Q: What does HSE give for P3 Y1 Zn3 in P6₃/mmc, No. 194 (remark: doubtful: the cells may differ in a second way, such as a distortion that only some of them made, so their differences needn't come from the stated change)?
A: The calculated widest DOS gap near the Fermi level E_F is 0.828 eV.

Q: What does HSE03 give for the Mg_{Zn} defect (site 1 of 5) in Hg1 S4 Se2 Zn5 in P1, No. 1 (1 in 10)?
A: The calculated widest DOS gap near the Fermi level E_F is 1.877 eV and the calculated energy gap between occupied and unoccupied states is 1.877 eV.

Q: What does HSE give for the Ga_{Ge} defect in Ge1 O4 Ti1 in I4₁md, No. 109 (1 in 8)?
A: The calculated widest DOS gap near the Fermi level E_F is 3.057 eV and the calculated energy gap between occupied and unoccupied states is 0.000 eV.

Task: estimate the r2SCAN+D3(BJ) result for Ca2 Ge1 O4 in Fddd, No. 70.
Answer: calculated widest DOS gap near the Fermi level E_F 4.364 eV and calculated energy gap between occupied and unoccupied states 4.364 eV

Task: estimate the r2SCAN+rVV10 result for the Tl_{In} defect in Ga2 In6 O8 Pt1 in Fm3̄m, No. 225 (1 in 12).
Answer: calculated widest DOS gap near the Fermi level E_F 0.787 eV and calculated energy gap between occupied and unoccupied states 0.787 eV

Q: What does HSE give for Bi4 Li1 Nb3 O14 in C2/c, No. 15?
A: The calculated widest DOS gap near the Fermi level E_F is 4.095 eV and the calculated energy gap between occupied and unoccupied states is 4.095 eV.
In the lab, it shows a band gap of 3.0 eV (UV-visible spectra).

Q: What does HSE give for the Ge_{P} defect (site 5 of 8) in Ga1 In7 P8 in Cm, No. 8 (1 in 16)?
A: The calculated widest DOS gap near the Fermi level E_F is 0.737 eV and the calculated energy gap between occupied and unoccupied states is 0.000 eV.

Task: estimate the rVV10 result for the Sb_{Se} defect (site 2 of 5) in Al4 Ga4 Se5 Te3 in P3m1, No. 156 (1 in 20) (remark: doubtful: the moment doesn't fit the electron count, so bands are partly filled on this k-mesh).
Answer: calculated widest DOS gap near the Fermi level E_F 0.314 eV and calculated energy gap between occupied and unoccupied states 0.000 eV

Task: estimate the WC result for Cd3SSe2 in P3m1.
Answer: calculated widest DOS gap near the Fermi level E_F 0.426 eV and calculated energy gap between occupied and unoccupied states 0.426 eV

Q: What does HSE give for a neutral H interstitial in Ga4Al4P7As in P1 (32-atom cell)?
A: The calculated widest DOS gap near the Fermi level E_F is 1.538 eV and the calculated energy gap between occupied and unoccupied states is 0.000 eV.

Task: estimate the HSE result for a nanosheet of Cd1 I2 O2 Pb2.
Answer: calculated widest DOS gap near the Fermi level E_F 3.464 eV and calculated energy gap between occupied and unoccupied states 3.464 eV

Q: What does r2SCAN+D3(BJ) give for Se2 Te1 in C2, No. 5?
A: The calculated widest DOS gap near the Fermi level E_F is 0.820 eV and the calculated energy gap between occupied and unoccupied states is 0.820 eV.

Task: estimate the r²SCAN result for Bi1 Cs1 Na2 in P3̄m1, No. 164.
Answer: calculated widest DOS gap near the Fermi level E_F 0.371 eV and calculated energy gap between occupied and unoccupied states 0.371 eV

Q: What does BEEF-vdW give for RbK2TlCl4 in P2/m?
A: The calculated widest DOS gap near the Fermi level E_F is 4.334 eV and the calculated energy gap between occupied and unoccupied states is 4.334 eV.

Q: What does HSE give for the neutral V_{Sr} defect in F2 Mn1 S2 Sr2 in P4̄m2, No. 115 (28-atom cell)?
A: The calculated widest DOS gap near the Fermi level E_F is 2.007 eV and the calculated energy gap between occupied and unoccupied states is 0.000 eV.

Task: estimate the r2SCANh result for the neutral V_{N} defect (4-fold site) in H3 Li3 N2 in Pm, No. 6 (32-atom cell) (remark: doubtful: a missing or small moment may come from starting with too little spin, or none).
Answer: calculated widest DOS gap near the Fermi level E_F 2.465 eV, calculated energy gap between occupied and unoccupied states 0.000 eV, total magnetic moment per cell 0.000 μ_B and maximum spin magnetic moment on a single atom 0.000 μ_B

Q: What does r2SCAN+rVV10 give for the Cl_{F} defect (site 1 of 3) in monoclinic Na₃ScF₆ (1 in 24)?
A: The calculated widest DOS gap near the Fermi level E_F is 6.717 eV and the calculated energy gap between occupied and unoccupied states is 6.717 eV.

Q: What does GW (G0W0@HSE06) give for the Pt_{Ca} defect in triclinic CaGe₂O₅ (1 in 4)?
A: The calculated widest DOS gap near the Fermi level E_F is 3.655 eV and the calculated energy gap between occupied and unoccupied states is 3.655 eV.

Task: estimate the HSE06+D3(BJ) result for I substituting for S (site 4 of 5) in Hf2Sn2S5Se3 in P3m1 (1 in 15) (remark: doubtful).
Answer: calculated widest DOS gap near the Fermi level E_F 1.088 eV

Task: estimate the HSE result for Mg substituting for Bi (site 1 of 2) in rhombohedral BaBiO3 in R-3 (25% Mg).
Answer: calculated widest DOS gap near the Fermi level E_F 0.763 eV and calculated energy gap between occupied and unoccupied states 0.000 eV

Task: estimate the r2SCANh result for Tl substituting for In (4-fold site) in Ba2In2O5 in Ima2 (25% Tl).
Answer: calculated widest DOS gap near the Fermi level E_F 1.770 eV and calculated energy gap between occupied and unoccupied states 1.770 eV
Experimentally, Ba2In2O5 (Ima2) has an optical gap of 2.94 eV (at an unstated temperature, by diffuse reflectance spectroscopy, on a polycrystal).

Task: estimate the DSH result for Rb4HfTe4 in I-42m.
Answer: calculated widest DOS gap near the Fermi level E_F 4.208 eV and calculated energy gap between occupied and unoccupied states 4.208 eV

Q: What does HSE give for the Se_{Te} defect in K2 S3 Te1 in P2₁/c, No. 14 (1 in 4)?
A: The calculated widest DOS gap near the Fermi level E_F is 3.250 eV and the calculated energy gap between occupied and unoccupied states is 3.250 eV.

Q: What does PBEsol+U give for tetragonal scheelite BiVO₄?
A: The calculated widest DOS gap near the Fermi level E_F is 2.463 eV and the calculated energy gap between occupied and unoccupied states is 2.463 eV.

Q: What does r²SCAN give for Br substituting for S (next to 2 Cu) in RbGd2CuS4 in Cmcm (1 in 16)?
A: The calculated widest DOS gap near the Fermi level E_F is 0.984 eV and the calculated energy gap between occupied and unoccupied states is 0.000 eV.

Q: What does HSE give for the Li_{Zn} defect (site 1 of 2) in Cd1 Mg1 O6 Zn4 in P3, No. 143 (1 in 12)?
A: The calculated widest DOS gap near the Fermi level E_F is 2.709 eV and the calculated energy gap between occupied and unoccupied states is 0.000 eV.

Task: estimate the DFT-LDA result for Al1 O4 V1 in F4̄3m, No. 216.
Answer: calculated widest DOS gap near the Fermi level E_F 3.300 eV and calculated energy gap between occupied and unoccupied states 3.300 eV

Task: estimate the TM result for a neutral F interstitial in SrMn2F6 in P-31m (27-atom cell).
Answer: calculated widest DOS gap near the Fermi level E_F 2.235 eV and calculated energy gap between occupied and unoccupied states 0.000 eV

Task: estimate the HSE06+D3(BJ) result for the F_{Cl} defect in Br1 Cl2 I1 Nb1 in Immm, No. 71 (1 in 12).
Answer: calculated widest DOS gap near the Fermi level E_F 1.990 eV and calculated energy gap between occupied and unoccupied states 1.990 eV

Task: estimate the SCAN result for a neutral Mo vacancy in a sheet of HfMo2O8 (33-atom cell).
Answer: calculated widest DOS gap near the Fermi level E_F 2.065 eV and calculated energy gap between occupied and unoccupied states 1.075 eV

Q: What does r²SCAN give for At2 Zn1 in I4̄2d, No. 122?
A: The calculated widest DOS gap near the Fermi level E_F is 2.330 eV and the calculated energy gap between occupied and unoccupied states is 2.330 eV.

Task: estimate the HSE result for the P_{S} defect in S1 Se1 Tl1 Y1 in P6₃mc, No. 186 (1 in 8) (remark: doubtful: the run may have ended in a false, metastable or unconverged electronic or spin state).
Answer: calculated widest DOS gap near the Fermi level E_F 1.646 eV, calculated energy gap between occupied and unoccupied states 0.000 eV, total magnetic moment per cell 0.500 μ_B and maximum spin magnetic moment on a single atom 0.126 μ_B